First-principles data

Formula, Symmetry, Case, experiment, Theory, Remark, Result
GaAl2, P-3m1, -, -, PET-OMAD-S (machine-learned potential), -, average volume per atom 16.6 Å3/atom
cubic Ir₄Mn₃Al intermetallic, "Im-3m, cubic", -, -, MACE-MPA-0 (machine-learned potential), -, compression modulus 251 GPa
rhombohedral yttrium orthoaluminate, "R32, rhombohedral", under 4 GPa, "YAlO3 (perovskite, Pnma) at ambient pressure: density 5.35 g/cm³ (from unit-cell volume)", PBEsol, -, unit-cell edge length a 5.308 angstrom; unit-cell parameter c 13.61 angstrom; density 4.916 g cm⁻³; mean nearest-neighbour (NN) spacing 1.992 angstrom; shortest Y–neighbor distance in the first coordination shell 2.119 angstrom; maximum distance from Y to its first-shell neighbors 2.369 angstrom
rhombohedral strontium palladium oxide Sr₄PdO₆, "R-3c, rhombohedral", -, -, HSE06@PBE, -, calculated band gap 3.24 eV
monoclinic PbSi₅N₈, "Pm, monoclinic", -, -, AM05, -, calculated E_g^dir 1.769 eV
rhombohedral ordered K₀.₅Li₀.₅TaO₃, "R3, rhombohedral", -, -, SevenNet-l3i5+D3(BJ) (machine-learned potential), -, average volume per atom 12.4 Å3/atom
CuZr, Pm-3m, -1% biaxial strain in the (111) plane, -, PBE, "doubtful: the average over energy may be far from the value at the Fermi level itself, and can even change the other way", density of states within about 0.2 eV of the Fermi energy 1.359 states/eV per atom
trigonal ordered GaTe₀.₅Se₀.₅, "P-3m1, trigonal", -1.2% uniaxial deformation along [0001], -, PBE+D3(BJ), -, unit-cell edge length a 3.939 angstrom; unit-cell parameter c 16.07 angstrom; density 5.323 g cm⁻³; mean nearest-neighbour (NN) spacing 2.514 angstrom; shortest Se–neighbor distance in the first coordination shell 2.527 angstrom; maximum distance from Se to its first-shell neighbors 2.527 angstrom
tetragonal sodium bismuth oxide NaBiO₂, "P4mm, tetragonal", -, -, SevenNet-l3i5 (machine-learned potential), doubtful: it relaxed to a cell whose proportions differ from the given one's by over 8%, minimum optical phonon frequency ω_min at the Γ point (imaginary modes negative) 161.7 1/cm
monoclinic ordered Cs₁.₅K₀.₅AgSb, "Pm, monoclinic", -, -, mBJ, doubtful, harmonic mean of the directional hole effective masses 2.455 m0
rhodochrosite (manganese carbonate), "R-3c, rhombohedral", -, -, PBE+U, -, calculated E_g^dir 4.192 eV
Zr3TiSe4Te4, -, sheet, -, PBE, doubtful, work function Φ 4.91 eV
51R-silicon carbide, -, -, "volume 10.34 Å³/atom (51-layer polytype, diffraction)", PBEsol, -, average volume per atom 10.3 Å3/atom
monoclinic titanium molybdenum germanide TiMoGe₄, "P2/c, monoclinic", -, -, PBEsol, -, average volume per atom 15.2 Å3/atom
Hf4SSe7, P3m1, "+2% biaxial strain in the (0001) plane, other dimensions held", -, rev-vdW-DF2, -, ΔE vs. the undeformed cell 8.242 meV atom⁻¹; average in-plane stress (tensile positive) 2.644 GPa
trigonal chromium vanadium phosphide CrVP₂, "P-3m1, trigonal", -, -, PET-OMat-S (machine-learned potential), without LO-TO splitting, highest Γ-point phonon frequency 425 1/cm